DFT results

r2SCAN meta-GGA run on Sn2N2Se (P63/mmc) finished: crystal density = 7.198 g/cc, average nearest-neighbor distance ⟨dNN⟩ = 2.312 Å, lattice parameter a = 3.617 Å, unit-cell edge length c = 14.02 Å, average distance from the Sn site to its 4 nearest neighbors = 2.193 Å
DFT (PBEsol) run on CsCl-type FeAl, +1.6% (111) biaxial strain finished: lattice parameter a = 2.870 Å, crystal density = 5.822 g/cc, average nearest-neighbor distance ⟨dNN⟩ = 2.448 Å, minimum first-shell distance around Al = 2.448 Å, longest Al bond length in the first coordination shell = 2.497 Å, strain along the (111) plane normal = -0.651 % [experiment: unstrained FeAl (B2, Pm-3m): a = 2.91 Å; unstrained FeAl (Pm-3m): density = 5.56 g/cm³]
SevenNet-0 (machine-learned potential) run on molybdenum titanium niobium nitride MoTi2NbN4 (R3m) finished: bulk modulus K = 252 GPa
MACE-MPA-0 (machine-learned potential) run on intermetallic Co2NiPd2Al5 (P-1) finished: enthalpy of formation = -0.68 eV atom⁻¹
vdW-DF2 run on TaSi3C2Ge2 (P-4m2) finished: V/N = 16.1 Å^3/atom
DFT-LDA run on cubic CaVO3 (Pm-3m), on the lattice of SrVO3 finished: D(E) averaged from about 0.2 eV below to about 0.2 eV above EF = 0.328 states/eV per atom, spin polarisation in the vicinity of the Fermi level = 7.50 %
PBEsol+D3(BJ) run on HgGaBr4 (P-1) finished: theoretical minimum vertical band gap = 2.503 eV
r2SCAN meta-GGA run on HfZr2PtAu2Al3 (Amm2), -3% biaxial strain in the (001) plane finished: lattice parameter a = 3.978 Å, lattice constant b = 11.32 Å, unit-cell edge length c = 7.005 Å, crystal density = 10.86 g/cc, average nearest-neighbor distance ⟨dNN⟩ = 2.638 Å, minimum first-shell distance around Zr = 2.776 Å
r2SCAN meta-GGA run on half-Heusler ZrNiSn finished: G_VRH = 80.69 GPa, VRH Young's modulus = 201.0 GPa, elastic stiffness coefficient c11 = 255.9 GPa, elastic stiffness coefficient c12 = 69.71 GPa, elastic stiffness coefficient c44 = 73.33 GPa [experiment: shear modulus = 85 GPa (half-Heusler, isotropic polycrystal, printed as c44, RUS), Young's modulus = 214 GPa (half-Heusler, polycrystal, RUS)]
DFT-LDA run on cesium tantalum niobium nitride Cs4TaNb3N8 (P-4) finished: directionally averaged hole effective mass (harmonic mean) = 0.599 mₑ
vdW-DF-C09 run on SrTaO2 (C2/m), on the lattice of CaTaO2 (remark: doubtful) finished: mean Fermi speed = 6.585 10⁵ m/s
rev-vdW-DF2 run on GaAl4N2P3 (I-4m2) (remark: doubtful: it includes the strain energy of another functional's geometry) finished: enthalpy of formation = -0.71 eV atom⁻¹
HSE06@PBE run on indium aluminum sulfide InAlS3 (P63/mmc), +2% (10-10) biaxial strain finished: theoretical bandgap = 2.00 eV
MS0 run on cobalt iridium silicide Co3Ir2Si5 (C2/m) finished: D(E) averaged from about 0.2 eV below to about 0.2 eV above EF = 0.410 states/eV per atom
HSE06 hybrid DFT run on yttrium scandium indium nitride Y6ScInN8 (P2/m) finished: theoretical minimum vertical band gap = 1.473 eV
SevenNet-0 (machine-learned potential) run on intermetallic Co5AlCu (I4mm) finished: G_VRH = 53.36 GPa, VRH Young's modulus = 144.6 GPa, elastic stiffness coefficient c11 = 264.7 GPa, elastic stiffness coefficient c12 = 75.15 GPa, elastic stiffness coefficient c13 = 154.7 GPa, elastic stiffness coefficient c33 = 201.2 GPa
SevenNet-0+D3(BJ) (machine-learned potential) run on AgAlSe2O8 (C2/m), external pressure of 2 GPa finished: V/N = 12.4 Å^3/atom
MACE-MPA-0 (machine-learned potential) run on intermetallic Fe3In2 (R-3m) (remark: without LO-TO splitting) finished: highest Γ-point phonon frequency = 189 cm⁻¹
r2SCAN meta-GGA run on Zn3PbTe4 (P-43m), on the lattice of Cd3PbTe4 finished: theoretical minimum vertical band gap = 1.142 eV
r2SCAN meta-GGA run on Hf2SnGeO8 (Cmmm) finished: electron effective mass = 0.37 mₑ
HSE06 hybrid DFT run on intermetallic MgTaBi (P4/nmm) (remark: doubtful: it includes the strain energy of another functional's geometry) finished: enthalpy of formation = -0.02 eV atom⁻¹
r2SCAN meta-GGA run on copper manganese hafnium sulfide Cu2MnHfS4 (I-42m), +2% (010) biaxial strain finished: directionally averaged hole effective mass (harmonic mean) = 1.372 mₑ, maximum atom-resolved spin moment = 4.305 Bohr magnetons, strain energy Es = 5.488 meV atom⁻¹, mean in-plane normal stress in the tension-positive convention = 2.185 GPa
HSE06 hybrid DFT run on titanium vanadium chromium nitride TiV2CrN4 (Cmmm) (remark: doubtful: it includes the strain energy of another functional's geometry) finished: enthalpy of formation = -1.33 eV atom⁻¹
DFT-LDA run on intermetallic TiPt2Al (Fm-3m) (remark: doubtful: it includes the strain energy of another functional's geometry) finished: enthalpy of formation = -0.91 eV atom⁻¹
BEEF-vdW run on intermetallic ZrTa2Fe3 (P4/mmm), non-spin-polarized finished: V/N = 14.9 Å^3/atom
HSE06 hybrid DFT run on cadmium selenide CdSe (Fm-3m) finished: V/N = 23.0 Å^3/atom [experiment: CdSe (P63mc): volume = 28.05 Å³/atom (diffraction)]
DFT (PBEsol) run on cobalt germanide Co3Ge (P63/mmc) finished: D(E) averaged from about 0.2 eV below to about 0.2 eV above EF = 1.553 states/eV per atom, spin polarisation in the vicinity of the Fermi level = -65.31 %, maximum atom-resolved spin moment = 1.028 Bohr magnetons
r2SCAN meta-GGA run on Cu2CdSiO2Te2 (C2) finished: V/N = 19.4 Å^3/atom
DFT (PBEsol) run on intermetallic EuAu (Cmcm) finished: enthalpy of formation = -0.81 eV atom⁻¹
DFT (PBEsol) run on intermetallic TaWAl10 (P312) finished: lowest zone-centre optic mode frequency (negative when imaginary) = 112.0 cm⁻¹
EV93 run on beryllium manganese telluride BeMn3Te4 (P-4m2) finished: maximum atom-resolved spin moment = 4.241 Bohr magnetons
HSE06 hybrid DFT run on B2PAs (I-42d) finished: electron effective mass = 0.29 mₑ